Simulation summary

Calculations on CoTaMo4 (Cmmm, No. 65) with EAM (force field) yield a volume of 15.4 Å³ per atom.

With GGA-PBEsol, we obtain for NbIr2Rh (Cmcm, No. 63) a volume of 14.5 Å³ per atom.

Calculations on HfZr2CoNi2Al3 (Amm2, No. 38) with r²SCAN yield a volume of 15.6 Å³ per atom.

With HISS, we obtain for WAs (Cmcm, No. 63) a volume of 15.4 Å³ per atom.

Calculations on Hf3RuRh2 (P4/mmm, No. 123) (at a pressure of 16 GPa) with r²SCAN yield a volume of 15.9 Å³ per atom.

Calculations on MgPbSSe (R3m, No. 160) with PET-OMAD-S (machine-learned potential) yield a volume of 22.8 Å³ per atom.

With SevenNet-0 (machine-learned potential), we obtain for Pd2CuAl4 (R-3m, No. 166) a volume of 15.4 Å³ per atom.

As measured, Cr2N (P-31m) at ambient pressure has a volume of 9.97 Å³/atom (diffraction). With r²SCAN, we obtain for β-Cr2N (P-31m, No. 162) (at a pressure of 16 GPa) a volume of 9.1 Å³ per atom.

Calculations on Ca3Y (Cmmm, No. 65) (at a pressure of 2 GPa) with GGA-PBEsol yield a volume of 34.3 Å³ per atom.

Calculations on NiAl3 (Pmmm, No. 47) with EAM (force field) yield a volume of 13.9 Å³ per atom.

With r²SCAN, we obtain for SrMoO3 (Imma, No. 74) a volume of 12.6 Å³ per atom.

With N12, we obtain for Ba2ZnAl (Imm2, No. 44) (-0.75% (100) biaxial strain) a volume of 30.6 Å³ per atom.

Measurements on LiGaS2 (Pna21) find a volume of 20.01 Å³/atom (diffraction). Calculations on LiGaS2 (Fdd2, No. 43) with r²SCAN yield a volume of 19.9 Å³ per atom.

With DFT-LDA, we obtain for ordered Cd0.5Hg0.5S0.5Se0.25Te0.25 (Amm2, No. 38) a volume of 27.3 Å³ per atom.

Calculations on Ta3W2Mo (Cmmm, No. 65) (-1% (100) biaxial strain) with EAM (force field) yield a volume of 16.6 Å³ per atom.

Calculations on ordered Ga0.4Al0.6P (Cm, No. 8) (under uniaxial strain of -1.5% in the [100] direction) with GGA-PBEsol yield a volume of 20.2 Å³ per atom.

Calculations on Ta4V2FeCo (P4/mmm, No. 123) with SevenNet-0 (machine-learned potential) yield a volume of 14.9 Å³ per atom.

Experiment gives V3Pd (Pm-3n) a volume of 13.96 Å³/atom (diffraction). Calculations on A15 V3Pd with HSE yield a volume of 13.5 Å³ per atom.

With r²SCAN, we obtain for Ti4AlC2Se (P-6m2, No. 187) a volume of 13.7 Å³ per atom.

Experiment gives Ti (P63/mmc) a volume of 17.66 Å³/atom (diffraction). Calculations on Ti (Cccm, No. 66) with GGA-PBEsol yield a volume of 16.5 Å³ per atom.

With GGA-PBEsol, we obtain for In2CoNiSn2 (R3m, No. 160) (-0.8% (11-20) biaxial strain) a volume of 18.9 Å³ per atom.

Calculations on ordered Si0.375Ge0.625O2 (P1, No. 1) (at a pressure of 6 GPa) with GGA-PBEsol yield a volume of 11.7 Å³ per atom.

With MACE-MPA-0 (machine-learned potential), we obtain for Pb3Sc2O6 (I4/mmm, No. 139) a volume of 15.9 Å³ per atom.

Calculations on NbRu4Co3 (Cmm2, No. 35) (at a pressure of 1.5 GPa) with GGA-PBEsol yield a volume of 12.6 Å³ per atom.

Calculations on InO (P41212, No. 92) with GGA-PBEsol yield a volume of 21.9 Å³ per atom.

Calculations on Hf6Ga2C (P4/mmm) with GGA-PBEsol yield a volume of 18.1 Å³ per atom.

As measured, SrMnSn (P4/nmm) at ambient pressure has a volume of 27.89 Å³/atom (diffraction). With GGA-PBEsol, we obtain for SrMnSn (P4/nmm, No. 129) (at a pressure of 2 GPa) a volume of 25.2 Å³ per atom.

Calculations on Ru8Si (I4/mmm, No. 139) with GFN1-xTB (tight binding) yield a volume of 14.2 Å³ per atom.

With GGA-PBEsol, we obtain for Ga4BNAs4 (Imm2, No. 44) a volume of 18.4 Å³ per atom.

With EAM (force field), we obtain for TiCo2NiAl2 (Amm2, No. 38) a volume of 13.7 Å³ per atom.

With MACE-MPA-0 (machine-learned potential), we obtain for Hf2Zr4FeSn2 (Amm2, No. 38) (remark: doubtful: it relaxed to a cell whose proportions differ from the given one's by over 8%) a volume of 21.0 Å³ per atom.

Calculations on MgSn3Se3Te (Pmm2, No. 25) with N12 yield a volume of 26.6 Å³ per atom.